BeCd4Se5 (I-4) was studied in DFT-PBEsol, where its mean atomic volume equals 25 A^3/atom.
tetragonal At<sub>2</sub>CsFr (P4/mmm) was studied in PET-MAD-S 1.6 (machine-learned potential), where its mean atomic volume equals 59 A^3/atom.
Within MACE-MPA-0 (machine-learned potential), Sr2IrCuC (P4/mmm) is found to have a mean atomic volume of 24 A^3/atom.
Hf2CuPd (Fm-3m) was studied in HISS, where its mean atomic volume equals 18 A^3/atom.
Ba2PbF6 (Immm) (+1.6% biaxial strain in the (010) plane) was studied in DFT-HSE06, where its mean atomic volume equals 19 A^3/atom.
rhombohedral Hf<sub>2</sub>Mo<sub>2</sub>V (R-3m) was studied in DFT-PBEsol, where its mean atomic volume equals 17 A^3/atom.
Within DFT-r2SCAN, orthorhombic magnesium dititanate (Cmcm) is found to have a mean atomic volume of 13 A^3/atom. In the lab, it shows a volume of 11.37 Å³/atom (diffraction).
monoclinic CoI<sub>6</sub>Pb<sub>2</sub> (C2/m) was studied in rVV10, where its mean atomic volume equals 39 A^3/atom.
Sb3Se2 (R-3m) was studied in DFT-r2SCAN, where its mean atomic volume equals 28 A^3/atom.
Within PET-MAD-S 1.6 (machine-learned potential), Li3N (Pm-3m) (-2% uniaxial strain along [001]) is found to have a mean atomic volume of 14 A^3/atom. Measurements on unstrained Li3N (P6/mmm) find a volume of 11.36 Å³/atom (diffraction).
Within DFT-PBEsol, tetragonal Cl<sub>6</sub>CsCuPdRb (I-4m2) is found to have a mean atomic volume of 23 A^3/atom.
tetragonal HfPTi (P4/nmm) was studied in GAM, where its mean atomic volume equals 15 A^3/atom.
Within SevenNet-0+D3(BJ) (machine-learned potential), antimonselite (antimony selenide) (-3% biaxial strain in the (010) plane) is found to have a mean atomic volume of 25 A^3/atom. Experiment gives unstrained Sb2Se3 (Pnma) a volume of 26.92 Å³/atom (diffraction).
Within r²SCAN-L, monoclinic Ni<sub>3</sub>Ti<sub>2</sub> (C2/m) is found to have a mean atomic volume of 13 A^3/atom.
Within HSE12s, orthorhombic Ru<sub>6</sub>TaZn<sub>3</sub>Zr<sub>2</sub> (Cmmm) is found to have a mean atomic volume of 15 A^3/atom.
wurtzite BP (P63mc) (-1.2% uniaxial strain along [0001]) was studied in DFT-r2SCAN, where its mean atomic volume equals 12 A^3/atom. Experimentally, unstrained BP (F-43m) has a volume of 11.68 Å³/atom (diffraction).